Calculated properties

compound	symmetry	case	measured	theory	result
tetragonal LaOs2Zn2C	P4/mmm, tetragonal	-	-	optB88-vdW	formation energy -0.21 eV/atom
triclinic C10H14O4Pt	P-1, triclinic	external pressure of 3 GPa	-	r²SCAN+rVV10	lowest optical phonon at the zone centre (negative if imaginary) 92.52 cm⁻¹
cubic MnPd2Li	Fm-3m, cubic	with the lattice vectors of MnPd2Ga	-	LDA (VWN)	density of states within about 0.2 eV of the Fermi level 0.305 states/eV per atom; mean Fermi velocity 6.380 10⁵ m/s; spin polarisation near the Fermi level -9.18 %; largest spin moment on one atom 3.807 μB
thortveitite-type copper diarsenate	-	-1.6% uniaxial strain parallel to [001]	unstrained Cu2As2O7 (C2/c): volume = 12.40 Å³/atom (293 K, diffraction)	PET-OMat-S (machine-learned potential)	volume 13.2 Å³/atom